Computed values

ordered WSe₁.₅S₀.₅ (Cm), two-dimensional (2D) nanosheet, N = 2 layers by PBE+D3(BJ) (remark: doubtful) -> ionization potential 5.29 eV
MoSeTe (P3̄m1), two-dimensional (2D) nanosheet, thickness 1 layer by PBEsol (remark: doubtful) -> ionization potential 4.85 eV
Rb4HCl3 (P4/mmm), (110) surface, 6.5 Å film by PBE0@PBE -> ionization potential 5.07 eV
cadmium oxide (Fm3̄m), (0 0 1) surface plane, film 18.8 angstroms in thickness by r2SCAN+rVV10 -> ionization potential 5.00 eV
ordered Sr₀.₅Ca₀.₅CdBr₄, two-dimensional (2D) nanosheet by PBE -> ionization potential 7.40 eV
alpha-germanium telluride, (112̄0) surface plane, film 4.2 angstroms in thickness by HSE06@PBE -> ionization potential 4.54 eV
LiSbS₂ (C2/c), (0 0 1) surface plane, film 10.9 angstroms in thickness by HSE03 (remark: doubtful: the k-points may have missed a band edge, or a crossing of bands) -> ionization potential 4.48 eV
In₂AlSb₂As (P3m1), (112̄0) surface plane, film 8.9 angstroms in thickness by LDA -> ionization potential 4.95 eV
ordered Sn₀.₅Ge₀.₅Se (R3m), (112̄0) surface plane, film 4.1 angstroms in thickness by PBE -> ionization potential 4.84 eV
Janus SnSSe (P3m1), two-dimensional (2D) nanosheet, N = 3 layers by LDA (remark: doubtful) -> ionization potential 6.53 eV
alpha-PbO (P4/nmm), sheet, 3 layers by rev-vdW-DF2 -> ionization potential 4.42 eV
WTe2, sheet by r2SCAN -> ionization potential 4.81 eV
zinc-blende mercury telluride, (1 1 0) surface plane, film 13.8 angstroms in thickness by PBEsol -> ionization potential 4.83 eV [experiment: HgTe (F-43m): ionisation energy = 5.5 eV (photoelectric threshold)]
TiMoN₂O₂ (C2/m), (0 0 1) surface plane, film 6.3 angstroms in thickness by PBEsol -> ionization potential 6.37 eV
tungstenite (tungsten disulfide) (P6₃/mmc), two-dimensional (2D) nanosheet, thickness 1 layer by HSE06@PBE -> ionization potential 5.89 eV [experiment: WS2 (R3m): ionisation energy = 5.74 eV (film, 1 layer)]
ordered Ge₀.₅Si₀.₅O₂ (P2₁/c), (0 1 0) surface plane, film 4.4 angstroms in thickness by PBEsol -> ionization potential 8.67 eV